At the r²SCAN level, W3Mo5 (space group Cmm2, No. 35) (under uniaxial strain of +3.6% in the [100] direction) shows a theoretical band gap of 0.0 eV. According to GGA-PBEsol, CuBiTe2 (space group P-4m2) has a formation energy of 0.0 eV/atom. As measured, CuBiTe2 (phase not stated) has a formation enthalpy of -61.3 kJ/mol (298 K, EMF). According to GGA-PBE, PbSc2SnO6 (space group P4/mmm, No. 123) has a volume of 14 Å³/atom. According to rev-vdW-DF2, tungsten disulfide (WS2) (space group P63/mmc, No. 194) (under 3 GPa pressure) has a volume of 17 Å³/atom. In experiments on WS2 (P63/mmc) at ambient pressure, the volume is 17.68 Å³/atom (diffraction). At the optB88-vdW level, In4Cl3Br (space group P4/mmm, No. 123) (under 4.5 GPa pressure) shows a volume of 25 Å³/atom. According to MACE-MPA-0 (machine-learned potential), TiTaN2O (space group Fmmm) has a volume of 12 Å³/atom. According to r²SCAN, InAl3As4 (space group Amm2) has a theoretical band gap of 1.6 eV. According to GGA-PBE, tetragonal lead titanate (space group P4mm, No. 99) (under uniaxial strain of -0.8% in the [001] direction) has a volume of 14 Å³/atom. In the lab, unstrained PbTiO3 (P4mm) shows a volume of 12.62 Å³/atom (298 K, diffraction).